r2SCAN+rVV10 predicts that a sheet of SnSSe (remark: doubtful) has an ionization potential of 6.42 eV.
PET-OMAD-S (machine-learned potential) predicts that AgInS2 in Aem2 has a volume of 24.0 Å³ per atom. When AgInS2 (R-3m) is measured, the volume is 19.76 Å³/atom (diffraction).
r²SCAN predicts that the lithium niobium oxide LiNb<sub>2</sub>O<sub>5</sub> in Cmcm (in the unit cell of LiV<sub>2</sub>O<sub>5</sub>) has a calculated band gap of 0.00 eV.
GFN1-xTB (tight binding) gives GeSi9 in I-4 (-2.4% biaxial strain in the (001) plane) a calculated smallest direct gap of 0.668 eV.
r²SCAN predicts that LiLaMn2O6 in Pmc21 has a largest spin moment on one atom of 2.920 μB.
PET-OMat-S (machine-learned potential) predicts that the ruthenium cobalt nickel silicide RuCo<sub>2</sub>NiSi<sub>8</sub> in C2/m ((100)-plane biaxial strain: -2%) has a volume of 13.4 Å³ per atom.
GGA-PBE predicts that FePtNi<sub>3</sub> intermetallic in I4mm ((001)-plane biaxial strain: +2%) has a lattice constant a of 2.671 Å, a lattice constant c of 17.28 Å, a density of 11.50 g/cm³, a mean distance to the nearest neighbour of 2.527 Å, a shortest distance from Fe to its first shell of neighbours of 2.500 Å and a longest distance from Fe to its first shell of neighbours of 2.671 Å.
GGA-PBEsol predicts that CaMg<sub>4</sub>Y intermetallic in P-6m2 ((0001)-plane biaxial strain: -1.6%) has a calculated band gap of 0.00 eV.
GGA-PBEsol gives a 2D sheet of ZrSnP<sub>2</sub>Cl<sub>2</sub> a mean in-plane Young's modulus of the sheet of 31.91 N/m.
GGA-PBEsol predicts that Ge<sub>3</sub>SnZr<sub>2</sub>O<sub>9</sub> in Cmmm (at 12 GPa) (remark: doubtful) has a hole mass (harmonic mean over directions) of 1.386 m_e.
rev-vdW-DF2 predicts that B<sub>4</sub>C<sub>2</sub>Sn in R3m has a volume of 9.4 Å³ per atom.
r²SCAN gives palladium diarsenide in Pa-3 a volume of 18.2 Å³ per atom. Measurements on PdAs2 (Pa-3) find a volume of 17.87 Å³/atom (diffraction).